Sr₂Ag₃In in No. 8, pressurized to 1 GPa by hybrid DFT (HSE06) => calculated bandgap energy 0.0 eV
K₂NaOI in No. 123 by hybrid DFT (HSE06) => calculated bandgap energy 2.5 eV
HfRu2Ti in P4/mmm, on the lattice of HfRu2In by hybrid DFT (HSE06) => calculated bandgap energy 0.0 eV
aluminum monoxycarbide in No. 166 by BEEF-vdW => calculated bandgap energy 0.8 eV
Sn₂GePb₅ in No. 156 by LAK => calculated bandgap energy 0.0 eV
CsRbAu₂Te₂Se₄ in No. 5, uniaxially strained by +1% along [100], zero transverse strain by HISS => calculated bandgap energy 2.0 eV
cubic aluminum antimonide, -3% strain applied along the [111] axis by DFT (LDA) => calculated bandgap energy 0.8 eV; vs lab value: unstrained AlSb (sphalerite, F-43m): band gap 1.6 eV (298 K)
Au₂CdSiTe₄ in No. 121 by r2SCANh => calculated bandgap energy 0.4 eV
alpha-arsenic telluride in No. 12 by HSE06+D3(BJ) => calculated bandgap energy 0.8 eV; vs lab value: band gap 1.0 eV (monoclinic, 0 K)
BaZrCu in No. 129 by mBEEF => calculated bandgap energy 0.0 eV
Ba₂Zn₂AsSbF₂ in No. 99 by vdW-DF-cx => calculated bandgap energy 0.0 eV
ScTlGeCl6 in P312 by CAM-B3LYP => calculated bandgap energy 7.1 eV
Cu in Fm-3m, +3.6% shear strain between [001] and [110] by vdW-DF2 => calculated bandgap energy 0.0 eV; vs lab value: unstrained Cu (Fm-3m): band gap 0 eV (a metal, no gap)
Mn6MoW2 in Fmmm by DFT-PBEsol (remark: doubtful: it relaxed to a cell whose proportions differ from the given one's by over 8%) => calculated bandgap energy 0.0 eV
V2Co in I4/mcm by BLYP => calculated bandgap energy 0.0 eV
RbLiCdF6 in P312 by HISS (remark: doubtful: a missing or small moment may come from starting with too little spin, or none) => calculated bandgap energy 0.0 eV